monoclinic BaCuB2O5 (C2, #5) by r²SCAN0 => theoretical energy gap 5.48 eV
bismuthinite (bismuth sulfide) (Pnma, #62) by HSEsol => polycrystalline shear modulus G 19.3 GPa, effective isotropic Young modulus Y 48.6 GPa, orientation-averaged Poisson's ratio 0.259, elastic modulus C11 37.8 GPa, elastic modulus C12 19.6 GPa, elastic modulus C13 15.8 GPa [experiment: Young's modulus 41.5 GPa]
trigonal cesium nitrate (CsNO3) (P3_1, #144) by optB88-vdW => E_form -1.16 eV/atom [experiment: formation enthalpy -506 kJ/mol (298 K)]
Sr3Cr2O8 (R-3m) by r²SCAN+D3 => lattice constant a 5.530 Å, c-axis lattice parameter 20.137 Å [experiment: a = 5.572, c = 20.172 Å (trigonal R-3m, 300 K, powder XRD)]
orthorhombic bismuth zinc oxyborate (Bi2ZnB2O7) (Pba2, #32) by DFT (r2SCAN) => polycrystalline shear modulus G 49.1 GPa, effective isotropic Young modulus Y 127 GPa, orientation-averaged Poisson's ratio 0.294, elastic modulus C11 174 GPa, elastic modulus C12 65.5 GPa, elastic modulus C13 72.5 GPa
Heusler Ru2HfSn (Fm-3m, #225) by B3LYP => theoretical minimum direct energy gap 0.56 eV
Mn2ZnAs2 (P-3m1), on the r2SCAN structure by r²SCANh => theoretical minimum direct energy gap 1.27 eV
rock-salt magnesium sulfide (Fm-3m, #225) by PBE0 => volume per atom 17.6 Å^3/atom [experiment: volume 17.61 Å³/atom (diffraction)]
orthorhombic PbBi2S4 (Pnma, #62) by r²SCAN+rVV10, corrected for spin-orbit coupling => E_form -0.39 eV/atom
Th7Rh3 (P63mc) by PET-MAD (a learned potential that was trained on r²SCAN), at its own relaxed structure and not DFT's => volume per atom 27.1 Å^3/atom [experiment: volume 27.40 Å³/atom (diffraction)]
fluorite CdF2 (Fm-3m) by vdW-DF-cx (remark: without LO-TO splitting) => ω_max(Γ) 304 cm⁻¹ [experiment: highest zone-centre phonon 315 cm⁻¹ (300 K, Raman scattering)]
hafnium tin carbide MAX phase (P6_3/mmc, #194) by vdW-DF2 => lattice constant a 3.426 Å, c-axis lattice parameter 14.660 Å [experiment: a = 3.32, c = 14.38 Å (MAX phase)]
NaYbS2 (R-3m) by DFT (LDA) (remark: in its own antiferromagnetic order) => net magnetization 0.00 μ_B/atom [experiment: saturation moment per atom 0.4 μB (in a saturating field, in the basal plane, high-field magnetization)]
tetragonal terbium phosphate by LAK => E_form -3.32 eV/atom [experiment: formation enthalpy -1969 kJ/mol (powder, 298.15 K, oxide-melt solution calorimetry)]
TlBiTe2 (R-3m) by SCAN => lattice constant a 4.536 Å, c-axis lattice parameter 23.503 Å [experiment: a = 4.527 Å (X-ray diffraction)]
monoclinic boron carbide (B4C) (Cm, #8) by vdW-DF2 => longitudinal sound speed c_l 14.2 km s⁻¹, transverse speed of sound 9.11 km s⁻¹, Debye temperature T_D 1525 K [experiment: B4C (R-3m): longitudinal speed of sound 14500 m/s, or 14.5 km/s (ceramic, sintered), transverse speed of sound 8897 m/s (ceramic, ultrasonic); B4C (rhombohedral, R-3m): Debye temperature 1300 K]
hexagonal Sc5Sn3 (P6_3/mcm, #193) by PBE+D3 => net magnetization 0.00 μ_B/atom
orthorhombic TiPd martensite by optB86b-vdW => volume per atom 15.3 Å^3/atom [experiment: TiPd (Pm-3m): volume 16.08 Å³/atom (diffraction)]
galena (lead sulfide) by vdW-DF3-opt2 => volume per atom 26.4 Å^3/atom [experiment: volume 26.15 Å³/atom (diffraction)]
trirutile zinc tantalate by PBE+D3 => lattice constant a 4.765 Å, c-axis lattice parameter 9.214 Å
orthorhombic PbFeO(BO3) (Pnma, #62) by vdW-DF2 => E_form -1.92 eV/atom
buetschliite (K2Ca(CO3)2) by r²SCANh => elastic modulus C33 54.9 GPa, elastic modulus C44 14.1 GPa, elastic modulus C66 44.4 GPa
AlB2-type holmium diboride by DFT-PBE => E_form -0.59 eV/atom
alpha-CsCl (Pm-3m) by rVV10 => volume per atom 34.4 Å^3/atom [experiment: volume 34.84 Å³/atom (diffraction)]